Calculated properties

[PET-OMAD-S (machine-learned potential)] Ga₂Al₃N₃P₂ in R3m, No. 160: volume per atom = 14.1 A^3/atom
[PET-OMat-S (machine-learned potential)] MgGe₂S₂Se in Immm, No. 71: volume per atom = 20.4 A^3/atom
[DFT-HSE06] HfZr5Rh4Cu2 in I4mm, +3% biaxial strain in the (110) plane: volume per atom = 17.6 A^3/atom
[r2SCAN+D3(BJ)-ATM] Fr₂LuAgBr₆ in Fm3̄m, No. 225, ε_[110] = -1.5%, uniaxial: volume per atom = 34.5 A^3/atom
[DFT-HSE06] Nb₂Ni₄Al₃Ge₃ in I4/mmm, No. 139, at 20 GPa: volume per atom = 12.1 A^3/atom
[BEEF-vdW] YAuGa in P6₃/mmc, No. 194: volume per atom = 21.3 A^3/atom
[HISS] Hg₂Cd₃S₂Te₃ in Imm2, No. 44: volume per atom = 30.6 A^3/atom
[MACE-MPA-0 (machine-learned potential)] Zn₂Ga₂O₅ in R3m, No. 160: volume per atom = 11.4 A^3/atom
[PET-OMAD-S (machine-learned potential)] Al2BiSbO8 in Cmmm: volume per atom = 10.8 A^3/atom
[r2SCAN+D3(BJ)] SbNS₂Cl₆ in Immm, No. 71: volume per atom = 25.5 A^3/atom; vs experimental value: volume = 26.22 Å³/atom (diffraction)
[DFT-HSE06] BaPdAg2 in R-3m: volume per atom = 26.7 A^3/atom
[DFT-PBEsol] Sc2RhZn in P4/mmm: volume per atom = 17.1 A^3/atom
[DFT-r2SCAN] Cs2AgBiCl6 double perovskite in Fm-3m, -0.8% biaxial strain in the (001) plane: volume per atom = 31.3 A^3/atom; vs experimental value: unstrained Cs2AgBiCl6 (Fm-3m): volume = 31.43 Å³/atom (293 K, diffraction)
[SCAN+rVV10] NaBiTi₂O₆ in Imm2, No. 44: volume per atom = 11.4 A^3/atom
[DFT-HSE06] KCaIrH₆ in F4̄3m, No. 216: volume per atom = 11.9 A^3/atom
[DFT-r2SCAN] YZr₂Cu in P4mm, No. 99: volume per atom = 22.3 A^3/atom
[rigid-ion Morse (force field)] MgZn₂O₃ in I4/mmm, No. 139, at 4.5 GPa: volume per atom = 9.0 A^3/atom
[optB88-vdW] Hf₂Ta₂CN₃ in P3m1, No. 156: volume per atom = 11.4 A^3/atom
[DFT (LDA)] CuIn in P6₃/mmc, No. 194, ε_[11̄00] = -1.5%, uniaxial: volume per atom = 17.7 A^3/atom
[r2SCAN+rVV10] LuTaN₂ in P6₃/mmc, No. 194: volume per atom = 11.5 A^3/atom
[DFT-HSE06] NaBO2 in Cmc21, -1.5% uniaxial strain along [010]: volume per atom = 13.2 A^3/atom; vs experimental value: unstrained NaBO2 (R-3c): volume = 11.08 Å³/atom (diffraction)
[DFT-HSE06] C15 NbCr₂: volume per atom = 13.5 A^3/atom; vs experimental value: volume = 14.13 Å³/atom (diffraction)
[SG4] In₃BAsSb₃ in R3m, No. 160: volume per atom = 28.5 A^3/atom
[DFT-PBEsol] Nb₃RuMo₄ in P4/mmm, No. 123: volume per atom = 15.9 A^3/atom